Simulation summary

Li2CoFeO4 [C2/c] by r2SCAN+U → volume 9 Å³ per atom
Ir2B3 [C2/m] by DFT (r2SCAN) → volume 10 Å³ per atom
C6H6BrNO [P21/c] by r2SCAN+rVV10 → volume 10 Å³ per atom [expt.: volume = 10.96 Å³/atom (294 K, diffraction)]
Rb5AuF8 [I-4] by DFT (r2SCAN) → volume 20 Å³ per atom
Sr2SnSe4 [Ama2] by r2SCAN+rVV10 → volume 30 Å³ per atom
Ca2Ni3IrSn4 [P-4m2] by DFT (r2SCAN) → volume 20 Å³ per atom
Th(SO4)2·9H2O [P21/m] by r2SCAN+rVV10 → volume 9 Å³ per atom [expt.: volume = 9.27 Å³/atom (298 K, diffraction)]
AuRuF6 [C2/m] by r2SCAN+rVV10 → volume 13 Å³ per atom
Rb3Cr2PuSe6 [C2/m] by r2SCAN+rVV10 → volume 27 Å³ per atom
ordered Cs2Se0.5S0.5 [P4/mmm] by r2SCAN+rVV10 → volume 46 Å³ per atom
Ba3LaLuS6 [R-3c] by r2SCAN+rVV10 → volume 28 Å³ per atom
RbNi3(CO3)4 [R32] by r2SCAN+U → volume 11 Å³ per atom
V2GaC [R-3m] by DFT (r2SCAN) → volume 12 Å³ per atom
Ba4Ga3Si20 [Pm-3n] by DFT (r2SCAN) → volume 21 Å³ per atom
Ba2SrPd [Immm] by r2SCAN+rVV10 → volume 47 Å³ per atom
Ac(NO3)2Br [C2/c] by DFT (r2SCAN) → volume 16 Å³ per atom
AgCrTe2 [R3m] by r2SCAN+rVV10 → volume 26 Å³ per atom
Li8LuO6 [R-3] by DFT (r2SCAN) → volume 9 Å³ per atom
Ti2GeN [R-3m] by DFT (r2SCAN) → volume 13 Å³ per atom
YRu4As12 [Im-3] by DFT (r2SCAN) → volume 18 Å³ per atom
Mg4RuIrSi2 [P-6m2] by DFT (r2SCAN) → volume 17 Å³ per atom
Sc6SnSe3S2 [C2/m] by DFT (r2SCAN) → volume 20 Å³ per atom
LaPdAlSi2 [I-4m2] by DFT (r2SCAN) → volume 18 Å³ per atom
Na3YbBr6 [C2] by r2SCAN+rVV10 → volume 30 Å³ per atom
MoNiGe [Pnma] by DFT (r2SCAN) → volume 13 Å³ per atom
Ac2CdOsO8 [P-1] by DFT (r2SCAN) → volume 14 Å³ per atom
HfNi5 [F-43m] by DFT (r2SCAN) → volume 12 Å³ per atom
Ca10Bi4O3 [I4/mmm] by r2SCAN+rVV10 → volume 24 Å³ per atom
SrCa2WO6 [R-3] by DFT (r2SCAN) → volume 14 Å³ per atom
Rb3Mn2PaO8 [C2] by r2SCAN+U → volume 18 Å³ per atom
WIr2Zn [P4/mmm] by DFT (r2SCAN) → volume 14 Å³ per atom
Ti2PdCu [P4/mmm] by DFT (r2SCAN) → volume 15 Å³ per atom